Computed values

Q: What does GGA-PBEsol give for Ag1 Au4 Ca2 Sn3 (P-4m2, No. 115) (with the lattice vectors of Sr2Au4AgSn3)?
A: The average nearest-neighbor distance is 2.851 angstrom and the average of the 16 shortest interatomic distances from the Ca site is 3.581 angstrom.

Q: What does PET-OMat-S+D3(BJ) (machine-learned potential) give for S5 Se1 Sn2 Ti1 (Cm, No. 8)?
A: The formation enthalpy is -0.7 eV/atom.

Task: estimate the MACE-MPA-0 (machine-learned potential) result for La1 Na1 O6 Sn2 (P4/mmm, No. 123).
Answer: G_Hill 75.06 GPa, Young's modulus (Voigt–Reuss–Hill average) 193.6 GPa, elastic stiffness c11 280.2 GPa, elastic stiffness c12 75.97 GPa, elastic stiffness c13 99.44 GPa and elastic stiffness c33 270.2 GPa

Task: estimate the r2SCAN meta-GGA result for Cu1 Ni1 Rh4 Ru6 (P3m1, No. 156).
Answer: density ρ 11.89 g/cc, average nearest-neighbor distance 2.604 angstrom, a-axis length 2.689 angstrom, lattice parameter c 25.43 angstrom and average of the 12 shortest interatomic distances from the Rh site 2.675 angstrom

Task: estimate the r2SCAN meta-GGA result for Hg3Zn3Se4Te2 (P3m1) (remark: doubtful: the gap is so narrow that the bands may be crossed or inverted).
Answer: calculated bandgap energy 0.1 eV

Q: What does EAM (force field) give for Co3 Fe2 Ni2 Pd1 (Cmmm, No. 65)?
A: The lowest Γ-point phonon frequency excluding acoustic modes (imaginary reported as negative) is 104.6 cm⁻¹.

Task: estimate the vdW-DF2 result for Ir2 Ta1 (Cmmm, No. 65) (ε_[100] = -1.5%, uniaxial).
Answer: N(E) within ~0.2 eV of EF 0.520 states/eV per atom

Q: What does rigid-ion Morse (force field) give for Cu2 O2 Sr1 (I41/amd, No. 141) (-2% biaxial strain parallel to (100))?
A: The average volume per atom is 13 Å^3/atom.

Q: What does r2SCAN meta-GGA give for As2 Ca1 Cu2 Sr1 (P-3m1, No. 164)?
A: The average volume per atom is 21 Å^3/atom.

Q: What does r2SCAN meta-GGA give for TiGa7 (Fm-3m) (+1% biaxial strain in the (001) plane, other dimensions held)?
A: The N(E) within ~0.2 eV of EF is 0.509 states/eV per atom, the E_strain is 1.861 meV/atom and the average in-plane stress (tensile positive) is 1.721 GPa.

Q: What does rSCAN give for Ir1 Ru2 Ti3 (I4/mmm, No. 139) (I4/mmm ordered phase, 67% dissimilar pairs)?
A: The N(E) within ~0.4 eV of EF is 0.909 states/eV per atom.

Experiment gives BiCuOS0.5Se0.5 (alloy, P4/nmm) a band gap of 0.89 eV (infrared diffuse reflectance).
Q: What does SCAN0 give for Cu2Bi2O2SSe (P4mm)?
A: The calculated bandgap energy is 2.1 eV.

Experimentally, Bi2Se3 (rhombohedral, R-3m) has a band gap of 0.3 eV (single crystal).
Q: What does HSE06 hybrid DFT give for bismuth(III) selenide (Bi2Se3) (P21/m, No. 11)?
A: The calculated bandgap energy is 1.5 eV.

Q: What does r2SCAN meta-GGA give for Ba2 Ir1 O4 (I4/mmm, No. 139) (+2% biaxial strain parallel to (001))?
A: The average volume per atom is 16 Å^3/atom.

Task: estimate the TPSS result for Br2 Ca1 O6 (C2/c, No. 15).
Answer: hole conductivity effective mass (directional harmonic mean) 2.003 m_e

Q: What does HSE06 hybrid DFT give for Ag1 Au3 In2 Sn3 (P3m1, No. 156)?
A: The average volume per atom is 24 Å^3/atom.

Task: estimate the HSE06+D3 result for carbon dioxide (CO2) (Pbcn, No. 60) (at 8 GPa).
Answer: lowest Γ-point phonon frequency excluding acoustic modes (imaginary reported as negative) -33.57 cm⁻¹

Q: What does HSE06 hybrid DFT give for an ultrathin sheet of tungsten disulphide (WS2) (+1% equibiaxial in-plane strain)?
A: The E_vac − E_VBM is 6.2 eV.

Q: What does GGA-PBEsol give for Al1 Cu2 Pd4 Y1 (R-3m, No. 166)?
A: The average volume per atom is 15 Å^3/atom.

Task: estimate the DFT-LDA result for antimony pentachloride (SbCl5) (P21/c, No. 14) (at 4 GPa).
Answer: average electron effective mass 1.64 m_e

Task: estimate the MACE-MPA-0 (machine-learned potential) result for Hg2Zn6S7Se (P3m1).
Answer: average volume per atom 22 Å^3/atom

Q: What does MACE-MPA-0 (machine-learned potential) give for Ni2 Si3 Ti1 Zr2 (Cmc21, No. 36)?
A: The formation enthalpy is -0.9 eV/atom.

Experimentally, Fe1 Pt3 (disordered, Fm-3m) has a saturation moment per atom of 1 μB (disordered by plastic deformation, 24.9 at.% Fe).
Task: estimate the r2SCAN+SOC result for Fe1 Pt3 (I4/mmm, No. 139).
Answer: net spin moment 1.0 μ_B/atom

When unstrained In2W3O12 (Pbcn) is measured, the volume is 18.38 Å³/atom (diffraction).
Task: estimate the r2SCAN+D3(BJ)+SOC result for In2W3O12 (Pbcn) (+1.5% biaxial strain in the (001) plane).
Answer: average volume per atom 19 Å^3/atom

Q: What does PET-OMAD-S (machine-learned potential) give for Be1 S1 Se2 Zn2 (Imm2, No. 44)?
A: The formation enthalpy is -0.8 eV/atom.

Task: estimate the revTPSS result for scandium oxybromide (ScOBr) (C2/m, No. 12) (remark: doubtful).
Answer: hole conductivity effective mass (directional harmonic mean) 1.305 m_e

Task: estimate the MS1 result for Ag1 Ba1 Cr1 Te3 (P21/m, No. 11) (ferromagnetic (010) sheets with alternating magnetization).
Answer: maximum local spin moment 3.174 μB

Task: estimate the LAK result for SnSi5N8 (Pm).
Answer: average electron effective mass 0.52 m_e

Q: What does MGGAC give for Ag2 Ca1 S4 Sn1 (I222, No. 23)?
A: The hole conductivity effective mass (directional harmonic mean) is 0.532 m_e.

Q: What does rev-vdW-DF2 give for SnPt2Se6 (C2/m) (+0.5% uniaxial strain along [010])?
A: The average volume per atom is 24 Å^3/atom.

Q: What does PBEsol+DMFT give for Ge1 Pt2 V1 (I4/mmm, No. 139) (remark: not the ground state)?
A: The largest persistent d-electron local moment in the paramagnet is 1.420 μB and the maximum instantaneous local moment of a d shell is 2.233 μB.

Q: What does GAM give for La2 Mg1 O6 Zr1 (R-3, No. 148)?
A: The hole conductivity effective mass (directional harmonic mean) is 1.213 m_e.